Computed values

Crystal & Symmetry & Case & experimental value & Theory & Remark & Result \\
\hline
VIr$_4$B$_2$P & I4/mcm & - & - & PBE & - & cell volume per atom 12.2 Å3/atom \\
HfW$_2$MoN$_4$ & P3m1 & - & - & AM05 & - & D(E) averaged from about 0.2 eV below to about 0.2 eV above E$_F$ 0.352 states/eV per atom \\
B2 WMo & Pm-3m & - & - & PET-OMat-S (machine-learned potential) & - & E$_{form}$ -0.01 eV/atom \\
SrSc$_2$HfO$_6$ & R32 & under 12 GPa pressure & - & PET-MAD-S 1.6 (machine-learned potential) & - & cell volume per atom 11.7 Å3/atom \\
KCdSb & P4/nmm & uniaxially strained by -1.5% along [110] & - & AM05 & - & strain-induced change in total energy 0.859 meV atom⁻¹; stress along the uniaxial loading direction (positive for tension) -0.537 GPa \\
Ge$_2$BC$_2$ & I4/mmm & - & - & PBEsol & - & density ρ 5.018 g/cm³; mean NN distance 1.657 Å; lattice parameter a 3.497 Å; unit-cell parameter c 9.743 Å; mean bond length between the Ge site and its 5 nearest neighbours 2.378 Å \\
BiAs$_6$ & C2/m & - & - & LDA & - & D(E) averaged from about 0.2 eV below to about 0.2 eV above E$_F$ 0.455 states/eV per atom \\
Ga$_3$Al$_3$N$_5$P & P3m1 & uniaxially strained by +1% along [1$\bar{1}$00] & - & PBE & - & computed VBM–CBM gap 0.00 eV \\
MnFeSSe & - & isolated sheet, uniaxially strained in-plane by +2.4%, normal to a shortest lattice vector, remaining dimensions unchanged & - & PBEsol & doubtful & work function Φ 4.56 eV \\
Pb$_5$S$_2$Se$_3$ & R$\bar{3}$m & uniaxially strained by +1% along [11$\bar{2}$0] & - & PBE & doubtful & harmonic mean of the directional hole effective masses 0.140 m_0 \\
HfTiMo2Si4 & Pm & - & - & r²SCAN & - & D(E) averaged from about 0.2 eV below to about 0.2 eV above E$_F$ 0.628 states/eV per atom \\
D022 NbGa$_3$ & - & under 5 GPa pressure & - & MACE-MPA-0 (machine-learned potential) & - & lowest ω$_{opt}$(Γ) (< 0 if imaginary) 98.36 cm⁻¹ \\
Pb2TiRuO6 & I4/m & - & - & r²SCAN & - & total DOS at the Fermi energy 0.251 states/eV per atom; spin polarization near E$_F$ -100 %; maximum spin magnetic moment on a single atom 1.126 μ_B \\
ZrTiSi$_2$O$_8$ & P321 & P321 ordering, 0% unlike pairs & - & r²SCAN & - & E − E(P3 ordering) 5.220 meV atom⁻¹ \\
AgAl & R$\bar{3}$m & atoms initially in the CuPt-type arrangement & - & PW91 & doubtful: it includes the strain energy of another functional's geometry & total energy with respect to the Cmmm structure -49.09 meV atom⁻¹ \\
Pt$_3$TeO$_6$ & R3 & - & - & r²SCAN & doubtful: it includes the strain energy of another functional's geometry & E$_{form}$ -0.25 eV/atom \\
In$_2$Ga$_2$P$_3$Sb & Cm & - & - & PBE & - & mean bond length between the P site and its 4 nearest neighbours 2.504 Å \\
Sb$_5$Al$_2$P$_2$As$_5$ & R3m & - & - & MACE-MPA-0 (machine-learned potential) & - & E$_{form}$ -0.01 eV/atom \\
MnP-type VAs & Pnma & +1% isotropic strain within the (010) plane & - & PBE & - & largest V–ligand distance in the first coordination shell 3.082 Å; ε$_⊥$ (normal to the (010) plane) -0.951 % \\
SnGe$_6$Pb & P3m1 & - & - & AM05 & - & cell volume per atom 26.7 Å3/atom \\
2H-InAs & - & - & InAs (F-43m): shear modulus 29.5 GPa (isotropic average of measured elastic constants), Young's modulus 74 GPa & PET-OMat-S+D3(BJ) (machine-learned potential) & - & Hill-averaged shear modulus G$_H$ 24.65 GPa; polycrystalline Young's modulus (Hill) 63.99 GPa; C11 87.60 GPa; C12 41.58 GPa; C13 27.68 GPa; C33 105.9 GPa \\
matlockite-type CaFCl & - & +1.2% isotropic strain within the (100) plane & unstrained CaFCl (P4/nmm): refractive index 1.668 (at 589 nm, in the basal plane) & PBE & - & lowest ω$_{opt}$(Γ) (< 0 if imaginary) 117.8 cm⁻¹; average high-frequency dielectric constant 2.996; directionally averaged long-wavelength refractive index 1.731 \\
TiVMnCo & P4mm & - & - & PET-OMat-S (machine-learned potential) & - & cell volume per atom 12.5 Å3/atom \\
Cu$_2$SnS$_3$ & Cm & ordered variant in Cm & - & RPBE & - & D(E) averaged from about 0.4 eV below to about 0.4 eV above E$_F$ 0.372 states/eV per atom \\